DFT results

NiPt (space group R-3m)
functional: DFT-PBE
density of states within about 0.2 eV of the Fermi level: 1.421 states/eV per atom
mean Fermi velocity: 3.413 10⁵ m/s
spin polarisation near the Fermi level: -63.82 %
largest spin moment on one atom: 0.792 μB
lab value: Ni0.5Pt0.5 (alloy, Fm-3m): ordered moment 0.28 μB (for Ni, magnetic diffuse neutron scattering)

MgGeN2 (space group R-3m), (11-20) surface, 8.9 Å film
functional: DFT-PBEsol
ionization energy: 4.41 eV